InGa₂As₃ (space group Imm2) by PBE0 => calculated minimum direct energy gap 1.833 eV
Nb₅P₆ (space group P6₃/mcm), -1.5% isotropic strain within the (0001) plane by GGA-PBE => electronic DOS in a window of about ±0.4 eV centered on the Fermi energy 0.457 states/eV per atom
Rb₂PdBr₄ (space group P4/mmm) by GGA-PBEsol (remark: doubtful) => directionally averaged hole effective mass (harmonic mean) 3.418 m_0
YGa₂AlAs₄ (space group Pm) by GGA-PBEsol => average distance from the As site to the atoms in its nearest-neighbour shell 2.536 Å
W₃MoS₈ (space group Pm) by HSEsol => calculated band-gap energy 0.00 eV [observed: Mo0.25W0.75S2 (alloy, P63/mmc): optical gap 1.9 eV (1 layer, reflectance contrast at room temperature)]
ZnSnGe₂O₇ (space group C2) by vdW-DF-C09 => mean atomic volume 12.5 Å³ per atom
C3Si (space group P3m1) by PBE+D3 => mean atomic volume 8.1 Å³ per atom
HfZrS3O (space group Immm), Imm2 order with 57% unlike pairs by GGA-PBE (remark: doubtful) => CBM effective mass 0.34 m_0
L10 AuCu (space group P4/mmm) by EAM (force field) => stiffness matrix element C44 60.36 GPa, VRH Poisson's ratio 0.375, aggregate compressional wave velocity V_P 3.349 km s⁻¹, v_t (polycrystal) 1.495 km s⁻¹, Debye temperature derived from elastic moduli 206.3 K
Ga₃AlAs₄ (space group Amm2), P = 4 GPa by PET-OMat-S (machine-learned potential) => mean atomic volume 22.4 Å³ per atom
YTaS4 (space group C2/c) by DFT-LDA => calculated band-gap energy 0.46 eV
SmCo₂Al₃ (space group P6/mmm), +0.5% isotropic strain within the (0001) plane by WC => highest spin moment of any atom 5.532 Bohr magnetons